Calculated properties

Cd4FeOSe4 (I-4); r2SCAN; lattice constant a 9.179 Å; lattice constant c 5.861 Å; density 5.632 g/cm³; mean distance to the nearest neighbour 2.328 Å; mean distance from Se to its 4 nearest neighbours 2.609 Å
rhombohedral AgCu8(10-11) slab (#148), 11.3 Å slab; HSE06 (remark: doubtful: it includes the strain energy of another functional's geometry); surface energy 1.51 J/m²
orthorhombic K2P3 (#69), As at the P position (AsP) (8-fold site), dopant: As, 16.7%; rSCAN; calculated widest gap near the Fermi level 0.859 eV; calculated gap between filled and empty levels 0.859 eV
cubic NaCaCoH6 (#216), neutral vacant Na site (VNa), 36-atom supercell, elemental reference states; WC (remark: doubtful: it includes the strain energy of another functional's geometry); formation energy 3.49 eV
orthorhombic nickel monosilicide (#59), Bi at the Si position (BiSi), 1 out of 16; HSE06; substitution energy 3.54 eV
tetragonal SrCuO2, Rh at the Sr position (RhSr), 1 out of 8; r²SCAN+D3(BJ); density of states within about 0.4 eV of the Fermi level 0.214 states/eV per atom
tetragonal GdMn2Si2 (#139); SOGGA; magnetic moment 2.08 μB per atom; vs experimental value: saturation moment per atom 0.9 μB (tetragonal ThCr2Si2-type, 5 K, vibrating sample magnetometry)
tetragonal Pt5GaAs (#123), neutral Pt antisite on the As site (PtAs), simulation box of 28 atoms; r2SCAN; density of states within about 0.4 eV of the Fermi level 0.483 states/eV per atom
monoclinic La3Ni7Cu2 (#12), Co at the Ni position (CoNi) (6-fold site), 1 out of 21; HSE06 (remark: doubtful: it includes the strain energy of another functional's geometry); substitution energy 1.23 eV
monoclinic Co4PdPt3 (#8); EAM (force field); volume 12.7 Å³ per atom
TiSi2-type RuAl2, Bi substituting for Al, 1 in 16; r²SCAN+SOC; substitution energy 4.52 eV
Hf5ZrO6 (P-6); HSE06; energy of mixing from ZrO and HfO in the P-62m structure -4.260 meV/atom
orthorhombic MnFe6Al5(010) slab (#65), 6.0 Å slab; HSE06 (remark: doubtful); work function 4.57 eV
SrGaBi (Pnma); PBEsol; lowest optical phonon at the zone centre (negative if imaginary) 20.50 cm⁻¹
cubic CaZn (#221); PBEsol; density of states within about 0.2 eV of the Fermi level 0.662 states/eV per atom; mean Fermi velocity 6.184 10⁵ m/s
monoclinic ordered SrNiSn0.5Si1.5 (#8); LDA (remark: doubtful: it includes the strain energy of another functional's geometry); formation energy -0.56 eV per atom
orthorhombic NbPtSi(110) slab (#62), 6.6 Å slab; PBEsol (remark: doubtful: this method may have relaxed the cell to another structure than the given one); surface energy 2.49 J/m²
trigonal Ca2MgO3(11-20) slab (#164), 4.9 Å slab; HSE06; surface energy 1.73 J/m²
monoclinic ordered Mg0.25Cd0.5Zn0.25O(010) slab (#12), 6.3 Å slab; HSE06; ionization energy 5.56 eV
trigonal Y3Zr2N4 (#164), neutral vacant N site (VN) (site 1 of 2), 36-atom supercell, elemental reference states; r²SCAN-L (remark: doubtful: it includes the strain energy of another functional's geometry); formation energy 4.19 eV
LiNbO3-type magnesium titanate (#161), W at the Ti position (WTi), 1 out of 8; r2SCAN; reflectance at 589 nm 13.13 %; refractive index at 589 nm 2.137; extinction coefficient at 589 nm 0.000; refractive index at 193 nm 1.923; extinction coefficient at 193 nm 0.716
triclinic La6As3TeSe2 (#2), S at the Se position (SSe), 1 out of 6; r²SCAN+D4 (remark: doubtful: it includes the strain energy of another functional's geometry); substitution energy -0.25 eV
cubic Mg2RuH6(111) slab (#225), 15.2 Å slab; HSE06; calculated smallest direct gap 4.492 eV
PtBi2 (Pnnm), (100) surface, 11.2 Å film; r2SCAN; work function 4.40 eV